1. Cu4S3O [I-42m], at 7.5 GPa: PBEsol mean atomic volume 14.3 Å^3/atom
2. RbMoSeO6 [P312], uniaxially strained by +3% along [11-20]: PBEsol mean atomic volume 15.9 Å^3/atom
3. Y3Au3Ag3Al2Ga [Imm2]: HSE03 mean atomic volume 19.7 Å^3/atom
4. Ti2NbSi2 [P4/mbm], +1.5% uniaxial strain along [110]: HSE12s+SOC mean atomic volume 15.2 Å^3/atom
5. FeCo2Rh [I-4m2], at 4 GPa: r²SCAN+rVV10 mean atomic volume 11.8 Å^3/atom
6. La3In2Ga [P-3m1], uniaxially strained by -1.5% along [11-20]: r²SCAN mean atomic volume 29.4 Å^3/atom
7. MgSbSe2I [C2/m]: LDA mean atomic volume 26.0 Å^3/atom
8. C5Sb4 [R3c]: rVV10 mean atomic volume 18.5 Å^3/atom
9. ZGP [P-4m2], (001) in-plane biaxial strain of +1%: r²SCAN mean atomic volume 20.1 Å^3/atom; vs observed: unstrained ZnGeP2 (I-42d): volume = 20.05 Å³/atom (diffraction)
10. YScPt [P4/nmm]: PBEsol mean atomic volume 22.5 Å^3/atom
11. Ir2In2B [C2/m]: MACE-MPA-0 (machine-learned potential) mean atomic volume 16.2 Å^3/atom
12. Sc4Au3In [R-3m]: LDA mean atomic volume 18.9 Å^3/atom
13. Ag2Zn2In2Te3Se3 [P1]: r²SCAN mean atomic volume 29.1 Å^3/atom
14. Zn2SnSiSbAs3 [P1]: r²SCAN mean atomic volume 24.8 Å^3/atom
15. Be3ZnTe4 [P-43m]: WC mean atomic volume 23.5 Å^3/atom
16. TaAu [Cmcm]: LDA mean atomic volume 16.8 Å^3/atom